First-principles data

trigonal Bi2Ge2Te5 | hybrid DFT (HSE06) (remark: without spin-orbit coupling) | theoretical band gap 0.93 eV
Mg4ZrN4 in P-1 | DD-r2SCANH with spin-orbit coupling | theoretical band gap 2.98 eV
kesterite Cu2MgSnSe4 | DD-RSH-CAM with spin-orbit coupling | theoretical band gap 1.25 eV
SnTe in Pnma | hybrid DFT (HSE06) | theoretical band gap 0.47 eV [measured: SnTe (rock salt): band gap 0.18 eV (300 K, direct)]
Al5As3S3 in Pmm2 | hybrid DFT (HSE06) | theoretical band gap 2.25 eV
ZnBeSe2 in I-42d | DFT (r2SCAN) | theoretical band gap 3.15 eV
Hf2NbMn8Al in P3m1 | DFT (r2SCAN) | theoretical band gap 0.00 eV
KNaO in P4/nmm | DFT (r2SCAN) | theoretical band gap 3.09 eV
Zr2TaTe6 in C2/m | rev-vdW-DF2 | theoretical band gap 0.00 eV
hexagonal La2O2S in P-3m1 | hybrid DFT (HSE06) | theoretical band gap 4.09 eV
MgCdZn2S4 in I-42m | DD-RSH-CAM with spin-orbit coupling | theoretical band gap 3.93 eV
K2PdBi2 in Cmcm | hybrid DFT (HSE06) | theoretical band gap 0.68 eV
NaTl3Th2Te6 in C2/m | r2SCAN+rVV10 | theoretical band gap 1.42 eV
BiInS3 in Pnma | hybrid DFT (HSE06) | theoretical band gap 2.17 eV [measured: BiInS3 (Pnma): band gap 1.3 eV (film, 500 nm, optical absorption)]
Y3SbO7 in Cmcm | hybrid DFT (HSE06) | theoretical band gap 4.97 eV
BaCdO2 in Pnma | hybrid DFT (HSE06) | theoretical band gap 2.25 eV
Zn3TeS2 in Fdd2 | r2SCAN+rVV10 | theoretical band gap 2.02 eV
SrZn2Sb2 in I4/mmm | DFT (r2SCAN) | theoretical band gap 0.00 eV [measured: SrZn2Sb2 (P-3m1): band gap 0.27 eV (polycrystal, thermal gap from the Seebeck maximum)]
AuAsS in P2_1/m | hybrid DFT (HSE06) | theoretical band gap 0.45 eV
Ti4MoC5 in P6_3/mmc | DFT (r2SCAN) | theoretical band gap 0.00 eV
Ba4In6O13 in Iba2 | hybrid DFT (HSE06) | theoretical band gap 1.65 eV
Mo2TeSe3 in P3m1 | hybrid DFT (HSE06) | theoretical band gap 1.15 eV [measured: Mo2TeSe3 (alloy, P63/mmc): optical gap 1.42 eV (1 layer, photoluminescence peak)]
orthorhombic SrSnO3 in Pnma | G0W0 with spin-orbit coupling | theoretical band gap 4.09 eV [measured: optical gap 4.06 eV (perovskite)]
AgCu2SbS4 in I-42m | hybrid DFT (HSE06) | theoretical band gap 0.53 eV
Mg3Ga2Se6 in C2 | hybrid DFT (HSE06) | theoretical band gap 2.51 eV
PbTm2S4 in Pnma | hybrid DFT (HSE06) (remark: 4f levels left out) | theoretical band gap 3.12 eV
HfZrO4 in P2_1/c | PBE0 | theoretical band gap 6.19 eV
HfS2 in Pnma | DD-RSH-CAM with spin-orbit coupling | theoretical band gap 1.22 eV [measured: HfS2 (P-3m1): band gap 1.96 eV (indirect)]
Ba3Al2N4 in Pnna | hybrid DFT (HSE06) | theoretical band gap 2.63 eV
ScGaBr in P-3m1 | hybrid DFT (HSE06) | theoretical band gap 0.00 eV
Al4SiO8 in C2/m | hybrid DFT (HSE06) | theoretical band gap 6.64 eV [measured: Al4SiO8 (mullite, Pbam): band gap 7.7 eV (single crystal, 2:1-mullite)]
Na2AlRhO4 in C2/m | hybrid DFT (HSE06) | theoretical band gap 3.67 eV